Calculated properties

formula  space group  case  functional  result  expt.
VNb2N3  P-6m2, #187  at 8 GPa  DFT-LDA  a-axis length 2.836 Å; lattice parameter c 8.242 Å; mass density 8.064 g/cm³; average nearest-neighbor distance ⟨d_NN⟩ 2.120 Å; distance from vanadium to the closest atom in its first coordination shell 2.068 Å; maximum first-shell V–neighbour separation r_max 2.068 Å  -
MoVGeSi3  Amm2, #38  -  r2SCAN meta-GGA  a-axis length 4.524 Å; b-axis length 4.530 Å; lattice parameter c 7.875 Å; mass density 6.252 g/cm³; average nearest-neighbor distance ⟨d_NN⟩ 2.576 Å; distance from molybdenum to the closest atom in its first coordination shell 2.579 Å  -
SrAl2Si2  P-3m1  +1.5% biaxial strain in the (0001) plane  DFT (PBE)  a-axis length 4.270 Å; lattice parameter c 7.372 Å; mass density 2.821 g/cm³; average nearest-neighbor distance ⟨d_NN⟩ 2.691 Å; distance from strontium to the closest atom in its first coordination shell 3.198 Å; maximum first-shell Sr–neighbour separation r_max 3.198 Å  unstrained SrAl2Si2 (P-3m1): a = 4.183, c = 7.41 Å (single crystal, 90 K, single-crystal diffraction)
ZnMgO2  Cmmm, #65  -  DFT (PBE)  a-axis length 7.868 Å; b-axis length 7.890 Å; lattice parameter c 3.299 Å; mass density 3.946 g/cm³; average nearest-neighbor distance ⟨d_NN⟩ 1.969 Å; distance from oxygen to the closest atom in its first coordination shell 1.958 Å  -
Sr3Ge2As4  P21/c, #14  +2% biaxial strain in the (001) plane  DFT (PBEsol)  a-axis length 7.745 Å; b-axis length 18.78 Å; lattice parameter c 7.359 Å; mass density 4.754 g/cm³; average nearest-neighbor distance ⟨d_NN⟩ 2.675 Å; distance from strontium to the closest atom in its first coordination shell 3.099 Å  Sr3Ge2As4 (P21/c): a = 7.625, b = 18.514, c = 7.47 Å (diffraction structure determination, on the paper's own axes)
WMoS2Te2  P-6m2  -  PBE+D3(BJ)  a-axis length 3.316 Å; lattice parameter c 12.88 Å; mass density 8.115 g/cm³; average nearest-neighbor distance ⟨d_NN⟩ 2.571 Å; distance from tungsten to the closest atom in its first coordination shell 2.704 Å; maximum first-shell W–neighbour separation r_max 2.704 Å  -
L10 AgAu  P4/mmm, #123  -  DFT (PBE)  a-axis length 2.910 Å; lattice parameter c 4.212 Å; mass density 14.20 g/cm³; average nearest-neighbor distance ⟨d_NN⟩ 2.910 Å; distance from silver to the closest atom in its first coordination shell 2.910 Å; maximum first-shell Ag–neighbour separation r_max 2.944 Å  -
Au4InBi  R3  -  DFT (PBEsol)  a-axis length 5.549 Å; lattice parameter c 13.59 Å; mass density 15.29 g/cm³; average nearest-neighbor distance ⟨d_NN⟩ 2.859 Å  -